Simulation summary

GW (G0W0@PBE) run on trigonal beryllium dichloride (P-3m1, No. 164) finished: calculated band gap = 8.05 eV
HSE06@PBE run on In3GaAl2N6 (Cm) finished: calculated minimum vertical band gap = 1.970 eV
r²SCAN run on monoclinic TiSi₂O₆ (C2, No. 5) (remark: without LO-TO splitting) finished: highest-frequency Γ mode without LO–TO splitting = 1109 cm-1
GFN1-xTB (tight binding) run on Sn4GeSi7 (Cm), +2% uniaxial strain along [010], other dimensions held finished: axial stress under uniaxial loading (tensile positive) = 1.768 GPa
GGA-PBE run on orthorhombic AgRh₃B₄ (Pmm2, No. 25), +1.5% axial strain along [001] at fixed cross-section finished: density of electronic states g(E) within roughly 0.2 eV on either side of the Fermi level = 0.613 states/eV per atom
r²SCAN run on hexagonal Pb₃Pd₈Si (P-6m2, No. 187), under 8 GPa pressure finished: average volume per atom = 16.4 Å3/atom
PET-MAD-S 1.6 (machine-learned potential) run on rhombohedral ordered Sc₀.₅In₀.₂₅Al₀.₂₅N (R-3m, No. 166), ordered, space group R-3m, 20% unlike pairs finished: average volume per atom = 10.8 Å3/atom
DFT-LDA run on V₃SSe₂Te₃, nanosheet, lattice fixed to that of Pt₃SSe₂Te₃ (remark: doubtful) finished: work function = 5.44 eV
MACE-MPA-0 (machine-learned potential) run on monoclinic HfLa₂PbO₆ (P2₁/c, No. 14) (remark: without LO-TO splitting) finished: highest-frequency Γ mode without LO–TO splitting = 607 cm-1
HSE06@PBE run on Ruddlesden-Popper Sr2ZrO4 (I4/mmm), +0.5% uniaxial strain along [110] finished: calculated band gap = 5.12 eV
PET-OMAD-S (machine-learned potential) run on BC8 elemental silicon, (001) plane strained biaxially by -2% finished: average volume per atom = 17.5 Å3/atom; vs observed: unstrained Si (Ia-3): volume 18.26 Å³/atom (diffraction)
r²SCAN run on MgMn2O4 (Fddd) finished: magnetic moment per atom = 0.00 μ_B/atom; vs observed: MgMn2O4 (phase not stated): saturation moment per atom 0.029 μB (4.2 K, approximate)
revTPSS run on tetragonal ordered Hf₀.₅Zr₀.₅C (P4/mmm, No. 123) finished: density of electronic states g(E) within roughly 0.2 eV on either side of the Fermi level = 0.143 states/eV per atom
GGA-PBEsol run on orthorhombic ordered In₀.₇₅Al₀.₂₅N (Pmm2, No. 25) finished: density ρ = 6.303 g/cm³, ⟨dNN⟩ = 2.024 Å, cell parameter a = 3.400 Å, lattice parameter b = 6.863 Å, lattice constant c = 4.826 Å, avg. NN distance at the N site (4 neighbors) = 2.096 Å
SevenNet-0 (machine-learned potential) run on monoclinic ordered Sn₀.₅Ge₀.₅Sb₂S₄ (Cm, No. 8) finished: heat of formation = -0.22 eV atom⁻¹
PET-OMAD-S (machine-learned potential) run on B3 aluminum monophosphide finished: ΔE relative to the WZ phase = -4.23 meV/atom
GGA-PBE run on monoclinic ordered Ga₀.₂₅Al₀.₇₅N (Cm, No. 8) (remark: doubtful: it includes the strain energy of another functional's geometry) finished: heat of formation = -1.20 eV atom⁻¹
DFT-LDA run on monoclinic ordered ScGa₀.₅Al₀.₅O₃ (Cm, No. 8) (remark: doubtful) finished: hole conductivity effective mass (directional harmonic mean) = 1.786 m0
PET-OMat-S+D3(BJ) (machine-learned potential) run on trigonal ordered In₀.₅Ga₀.₅Se₀.₇₅Te₀.₂₅ (P3m1, No. 156) finished: wavenumber of the lowest-lying optical phonon at the Brillouin zone centre (negative if imaginary) = 18.07 cm-1
revPBE run on rock-salt ZrN (Fm-3m) finished: average volume per atom = 12.3 Å3/atom; vs observed: volume 11.99 Å³/atom (diffraction)
PBE+D3(BJ) run on hexagonal gallium monosulfide (P-6m2, No. 187) finished: average volume per atom = 21.4 Å3/atom; vs observed: GaS (P63/mmc): volume 21.57 Å³/atom (diffraction)
DFT-LDA run on orthorhombic TiTa₃C₄ (Cmmm, No. 65) finished: density of electronic states g(E) within roughly 0.2 eV on either side of the Fermi level = 0.317 states/eV per atom
r²SCAN run on Ba2LaCu3O7 (Pmmm), -1.5% biaxial strain in the (001) plane finished: cell parameter a = 3.823 Å, lattice parameter b = 3.867 Å, lattice constant c = 11.91 Å, density ρ = 6.757 g/cm³, ⟨dNN⟩ = 2.085 Å, minimum first-shell distance around Ba = 2.731 Å; vs observed: Ba2LaCu3O7 (Pmmm): a = 3.897, b = 3.934, c = 11.791 Å (X-ray powder diffraction, on the paper's own axes)
PBE+D3(BJ) run on hexagonal tritin tetranitride (P6₃/m, No. 176), optimized under 20 GPa with P63 as input (remark: doubtful: it includes the strain energy of another functional's geometry) finished: H − H(P63/m) = -107.4 meV/atom
PW91 run on hexagonal AgCo (P-6m2, No. 187), uniaxial strain ∥ [11-20]: -1% finished: density of electronic states g(E) within roughly 0.2 eV on either side of the Fermi level = 0.977 states/eV per atom, Fermi-surface average of vF = 3.442 10⁵ m/s, spin polarization near EF = -69.45 %, largest local spin magnetic moment μ_spin = 1.831 μ_B
GGA-PBEsol run on monoclinic Ru₃Sb₄ (C2/m, No. 12), uniaxial strain ∥ [010]: +0.75% finished: cell parameter a = 12.44 Å, lattice parameter b = 4.133 Å, lattice constant c = 5.512 Å, density ρ = 9.580 g/cm³, ⟨dNN⟩ = 2.634 Å, minimum first-shell distance around Sb = 2.585 Å
GGA-PBEsol run on Ir2PtPdSi4 (Pm), -1.6% biaxial strain in the (001) plane finished: average volume per atom = 14.2 Å3/atom
PET-MAD-S 1.6+D3(BJ) (machine-learned potential) run on Ca3SSe2 (P3m1) finished: heat of formation = -2.35 eV atom⁻¹
GGA-PBEsol run on Na5InSe2S2 (P21) finished: calculated minimum vertical band gap = 1.689 eV
HSE06@PBE run on rhombohedral BiLi₆KO₆ (R-3m, No. 166), uniaxial strain ∥ [1-100]: +1.5% finished: calculated band gap = 2.93 eV
GGA-PBE run on orthorhombic PtIrGe₂ (Pmc2₁, No. 26) finished: heat of formation = -0.43 eV atom⁻¹
rev-vdW-DF2 run on hexagonal MoTiSe₄ (P-6m2, No. 187) (remark: doubtful) finished: lattice constant c = 12.80 Å